First-principles data

Formula  Symmetry  Case  Theory  Remark  Result  measured
Ga6AsN5  P31m  (0001) biaxial strain, ε = -0.8%  HSE06@PBE  -  computed direct gap Eg,dir 1.843 eV  -
ZrRuP  Pnma  +1% uniaxial strain along [001]  DFT (r2SCAN)  -  N(E) within ~0.4 eV of EF 0.528 states/eV per atom; total energy per atom referenced to zero strain 1.383 meV atom⁻¹; longitudinal stress in uniaxial tension (+) or compression (−) 2.749 GPa  -
matlockite (PbFCl)  -  pressure: 4 GPa  PET-OMAD-S (machine-learned potential)  -  volume 18.6 A^3/atom  PbFCl (P4/nmm) at ambient pressure: volume = 20.31 Å³/atom (diffraction)
Zn3Mo  Pm-3m  fixed TiZn3 cell  DFT (r2SCAN)  -  Poisson's ratio (Hill) 0.244; longitudinal sound velocity vl (polycrystalline) 5.255 km/s; speed of sound (shear waves, polycrystal) 3.056 km/s; θD from elastic constants 413.1 K  -
Li2CuGaAs2  R3m  at 10 GPa  DFT-PBEsol  -  unit-cell edge length a 3.967 Å; c lattice constant 19.43 Å; D_calc 5.586 g/cm3; average nearest-neighbour interatomic distance 2.357 Å; ⟨d⟩ from the Ga site to its 10 NNs 2.714 Å  -
PtSeTe  P-3m1  P-3m1 order with 25% unlike pairs  r2SCAN+D3(BJ)  -  N(E) within ~0.4 eV of EF 0.289 states/eV per atom; ΔE relative to the P-3m1 ordered structure (50% unlike pairs) 7.983 meV atom⁻¹  -
MoNbN2  P-3m1  -  PET-MAD-S 1.6 (machine-learned potential)  -  volume 10.4 A^3/atom  -
TiSeTe  -  freestanding sheet  HSEsol  doubtful: this k-mesh is coarse for a metal  work function 4.82 eV  -